Calculated properties

## Pb2MgZnS4 in Pmm2, on the lattice of Pb2MgSnS4
DFT-LDA results
calculated min. direct gap: 0.882 eV

## Mg₂C in Fm-3m, No. 225, uniaxially strained by +2% along [111], zero transverse strain
M06-HF results
calculated min. direct gap: 5.982 eV

## γ-CsPbI3 in Pnma, +1.5% biaxial strain in the (001) plane, other dimensions held
HSE results
calculated min. direct gap: 3.307 eV

## BiSCl in P3m1
r²SCAN+D3(BJ) results
calculated min. direct gap: 1.984 eV
measured: BiSCl (Pnma): band gap 1.89 eV (experimental value quoted from Springer Materials)

## BTe3O3F15 in P63/m, +3% biaxial strain in the (0001) plane
GW (G0W0 from r²SCAN) results
calculated min. direct gap: 9.148 eV

## K₂ScInO₄ in P-6m2, No. 187, (0001) biaxial strain, ε = +2%
r²SCAN results
calculated min. direct gap: 2.852 eV

## C-type Lu₂Si₂O₇
GGA-PBEsol results
calculated min. direct gap: 4.646 eV
measured: optical gap 7.15 eV (10 K, exciton peak in synchrotron VUV luminescence excitation)

## O1-NiO₂ in P-3m1, No. 164, uniaxially strained by +1.6% along [1-100], zero transverse strain
r²SCAN+D3(BJ) results
calculated min. direct gap: 1.484 eV